First-principles data

PBE+D3 predicts that willemite-II Si3N4 (I-43d) (at 4 GPa) has a volume of 10 Å³ per atom. Measurements on Si3N4 (P63/m) at ambient pressure find a volume of 10.40 Å³/atom (295 K, diffraction).
revPBE predicts that Ni3 Te2 (P21/m) (+1% isotropic strain within the (001) plane) has a volume of 18 Å³ per atom. Experimentally, unstrained Ni3 Te2 (P21/m) has a volume of 17.41 Å³/atom (diffraction).
EAM (force field) gives Ta7 Ti1 (P2/m) a volume of 18 Å³ per atom.
DFT-PBEsol predicts that Cd5 S4 Te1 (R3m) has a volume of 27 Å³ per atom.
DFT-PBEsol gives Sr2HfTiO6 (Pmm2) a volume of 13 Å³ per atom.
DFT (LDA) predicts that Cu1 Ga1 O2 (R3m) (+2.4% isotropic strain within the (10-10) plane) has a volume of 12 Å³ per atom. Experimentally, unstrained Cu1 Ga1 O2 (R-3m) has a volume of 11.32 Å³/atom (diffraction).
DFT-r2SCAN predicts that WTiSi2 (Pmm2) has a volume of 15 Å³ per atom.
GFN1-xTB (tight binding) predicts that zinc-blende InAs (F-43m) (-1% uniaxial strain along [001]) has a volume of 28 Å³ per atom. In experiments on unstrained InAs (F-43m), the volume is 27.79 Å³/atom (diffraction).
CHGNet 0.3.0 (machine-learned potential) predicts that Cu1 La1 S1 Te1 (P21/c) (+1.5% isotropic strain within the (010) plane) has a volume of 24 Å³ per atom. Measurements on unstrained Cu1 La1 S1 Te1 (P21/c) find a volume of 23.46 Å³/atom (153 K, diffraction).
PBE+D3(BJ) predicts that Br1 P1 W1 (P-6m2) has a volume of 18 Å³ per atom.
PET-OMat-S (machine-learned potential) predicts that Co1 Fe2 Mn2 Ni3 (P4mm) has a volume of 11 Å³ per atom.
DFT-PBE gives Dy3Mn7BC (P63/mmc) a volume of 14 Å³ per atom.